Calculated properties

crystal	symmetry	theory	result	observed
MgZn4SSe4	R3m	MACE-MPA-0 (machine-learned potential)	elastic constant C44 20.30 GPa; Poisson's ratio (Hill average) 0.308; longitudinal speed of sound in a polycrystal 4.464 km/s; transverse speed of sound in a polycrystal 2.353 km/s; elastic Debye temperature 272.7 K	-
CaMgGe	P-62m	PBEsol	elastic constant C44 47.51 GPa; Poisson's ratio (Hill average) 0.164; longitudinal speed of sound in a polycrystal 5.696 km/s; transverse speed of sound in a polycrystal 3.612 km/s; elastic Debye temperature 418.4 K	-
La2Ni4CoSi3	P-4m2	SevenNet-l3i5 (machine-learned potential)	elastic constant C44 45.31 GPa; Poisson's ratio (Hill average) 0.356; longitudinal speed of sound in a polycrystal 4.894 km/s; transverse speed of sound in a polycrystal 2.313 km/s; elastic Debye temperature 308.0 K	-
Mg6MnAs2	P-62m, hexagonal	PET-OMat-S (machine-learned potential)	elastic constant C44 28.37 GPa; Poisson's ratio (Hill average) 0.301; longitudinal speed of sound in a polycrystal 5.292 km/s; transverse speed of sound in a polycrystal 2.825 km/s; elastic Debye temperature 348.1 K	-
Sc5Hf3As8	R-3m	SevenNet-l3i5 (machine-learned potential)	elastic constant C44 46.27 GPa; Poisson's ratio (Hill average) 0.302; longitudinal speed of sound in a polycrystal 4.630 km/s; transverse speed of sound in a polycrystal 2.464 km/s; elastic Debye temperature 300.2 K	-
ScSbS	P4/nmm	PET-OMat-S (machine-learned potential)	elastic constant C44 6.85 GPa; Poisson's ratio (Hill average) 0.359	-
Nb2AlC MAX phase	P63/mmc, hexagonal	SevenNet-0 (machine-learned potential)	elastic constant C44 50.75 GPa; Poisson's ratio (Hill average) 0.359; longitudinal speed of sound in a polycrystal 5.949 km/s; transverse speed of sound in a polycrystal 2.787 km/s; elastic Debye temperature 380.4 K	Poisson's ratio = 0.21 (polycrystal, ultrasonic speeds of sound), longitudinal speed of sound = 7.125 km/s (polycrystal, ultrasonic speeds of sound), transverse speed of sound = 4.31 km/s (by ultrasonic pulse echo, on a polycrystal), Debye temperature = 540 K (211 MAX phase, calorimetric)
YHfPt2	P4/mmm, tetragonal	MACE-MPA-0 (machine-learned potential)	elastic constant C44 16.08 GPa; Poisson's ratio (Hill average) 0.392; longitudinal speed of sound in a polycrystal 3.408 km/s; transverse speed of sound in a polycrystal 1.436 km/s; elastic Debye temperature 177.6 K	-